Computed values

monoclinic ordered In0.5Ga0.5Sb in Cm by PET-OMAD-S (machine-learned potential) -> lowest optical phonon frequency at Γ (imaginary shown as negative) 32.58 cm^-1
orthorhombic ordered PdGe0.25Si0.75 in Cmc2_1 by PET-OMat-S (machine-learned potential) -> bulk modulus 135 GPa
hexagonal La2O3 in P-3m1, -1.5% biaxial strain in the (0001) plane by PBEsol -> average electron effective mass 1.27 m0
trigonal W2NbCrN4 in P3m1 by CHGNet 0.3.0 (machine-learned potential) -> volume per atom 10 Å³ per atom
orthorhombic CeNi4Pb in Cmmm by PBE -> ΔEf -0.2 eV atom⁻¹
Ge7Si5 in P3m1, +3% biaxial strain in the (10-10) plane by PBE -> volume per atom 23 Å³ per atom
tetragonal ZrO2, under uniaxial strain of +1% in the [110] direction, other dimensions fixed by PBE -> strain-induced change in total energy 1.511 meV/atom, uniaxial tensile stress (negative in compression) 4.162 GPa
ZnSnBr6, two-dimensional (2D) nanosheet by PBEsol -> EA 5.0 eV
rhombohedral SnPbSi6 in R3m by LDA -> ΔEf 0.2 eV atom⁻¹
tetragonal Zr3GeO8 in I-42m, (001) biaxial strain, ε = -0.8% by PBE -> strain component in the direction normal to (001) 0.605 %
hexagonal WP in P-6m2 by PET-OMAD-S (machine-learned potential) (remark: without LO-TO splitting) -> highest optical phonon frequency at Γ 405 cm^-1
39R-SiC in R3m, +4.5% biaxial strain in the (0001) plane by PBEsol -> strain component in the direction normal to (0001) -0.858 %
tetragonal HfWO5 in I4mm by PBEsol -> density 5.469 g/cm^3, mean NN distance 1.863 Å, lattice constant a 5.275 Å, c 9.653 Å, avg. NN distance at the Hf site (5 neighbors) 2.007 Å
rhombohedral Ge2ZrSnO6 in R3m, (10-10) biaxial strain, ε∥ = +2%, ε⊥ = 0 by LAK (remark: doubtful) -> hole effective mass mh* harmonically averaged over directions 2.382 m0
orthorhombic ordered In0.5Al0.5As0.5Sb0.5 in Pmm2, (100) biaxial strain, ε∥ = +3%, ε⊥ = 0 by PET-OMAD-S (machine-learned potential) -> strain-induced change in total energy 18.50 meV/atom, average in-plane normal stress (+ tensile, − compressive) 3.258 GPa
Sn3PtS8 in R-3m by PBE (remark: doubtful) -> average ε∞ 7.514, directionally averaged long-wavelength refractive index 2.741
orthorhombic ordered LiCl0.5I0.5 in Amm2 by rev-vdW-DF2 -> density 3.045 g/cm^3, mean NN distance 2.554 Å, lattice constant a 3.877 Å, unit-cell parameter b 3.831 Å, c 12.94 Å, average distance from the Li site to its first coordination shell 3.038 Å
rock-salt CrN in Fm-3m by LDA (remark: not the ground state) -> D(E) averaged from about 0.2 eV below to about 0.2 eV above EF 1.096 states/eV per atom, mean Fermi velocity ⟨vF⟩ 2.646 10⁵ m/s, spin polarization near EF 55.56 %, largest local magnetic moment (spin contribution) 1.883 μB; vs measured: ordered moment 2.4 μB (for Cr, in the orthorhombic phase below the Néel point, by neutron diffraction)
wurtzite MgTe, (0001) biaxial strain, ε∥ = +1.5%, ε⊥ = 0 by MACE-MPA-0+D3(BJ) (machine-learned potential) -> lowest optical phonon frequency at Γ (imaginary shown as negative) 34.46 cm^-1
trigonal ordered WS0.5Se1.5 in P3m1 by PBE+D3(BJ) -> static dielectric constant ε0 13
trigonal TaMoS2Se2 in P3m1, at 3 GPa by PBE+D3(BJ) -> lattice constant a 3.258 Å, c 11.98 Å, density 7.523 g/cm^3, mean NN distance 2.464 Å, shortest S–X distance (X in the first shell) 2.407 Å, longest S bond length in the first coordination shell 2.437 Å
tetragonal YTaO4 in P-4m2, at 3 GPa by PBEsol -> ΔV/V0 -1.530 %
trigonal Mg2ZnO3 in P3m1, (0001) biaxial strain, ε = -2.4% by rigid-ion Morse (force field) -> volume per atom 12 Å³ per atom
δ-WN in P-6m2 by LDA -> D(E) averaged from about 0.2 eV below to about 0.2 eV above EF 0.483 states/eV per atom, mean Fermi velocity ⟨vF⟩ 7.372 10⁵ m/s
rhombohedral Sn3PO4F3 in R3, (0001) biaxial strain, ε = +1% by LDA -> volume per atom 16 Å³ per atom; vs measured: unstrained Sn3PO4F3 (R3): volume 17.34 Å³/atom (diffraction)
triclinic ordered Si1.5Sn0.25Ge0.25C in P1 by r2SCAN -> longest Sn bond length in the first coordination shell 2.534 Å
cubic perovskite CsHgF3 in Pm-3m, +2.4% biaxial strain in the (001) plane by RPBE -> volume per atom 22 Å³ per atom; vs measured: unstrained CsHgF3 (Pm-3m): volume 19.09 Å³/atom (diffraction)
tetragonal CaMgHf2P4 in P4/mmm by PBE -> D(E) averaged from about 0.2 eV below to about 0.2 eV above EF 0.235 states/eV per atom, modulus of rigidity (Hill average) 60.16 GPa, Young's modulus (Voigt–Reuss–Hill average) 149.7 GPa, C11 216.2 GPa, C12 32.05 GPa, C13 36.38 GPa
monoclinic ZnSnO3 in C2/m by rigid-ion Morse (force field) -> lowest optical phonon frequency at Γ (imaginary shown as negative) 84.67 cm^-1
Ga2AlNAs2 in P3m1, +1.5% biaxial strain in the (0001) plane by TPSS -> D(E) averaged from about 0.2 eV below to about 0.2 eV above EF 0.096 states/eV per atom
GaAs, (001) biaxial strain, ε = +1% by SevenNet-0 (machine-learned potential) (remark: without LO-TO splitting) -> highest optical phonon frequency at Γ 216 cm^-1; vs measured: unstrained GaAs (F-43m): highest zone-centre phonon 268.2 cm⁻¹ (far-infrared ellipsometry)
monoclinic Sr2AlTaO6 in C2/m, under uniaxial strain of +3% in the [010] direction by PET-OMat-S (machine-learned potential) -> volume per atom 12 Å³ per atom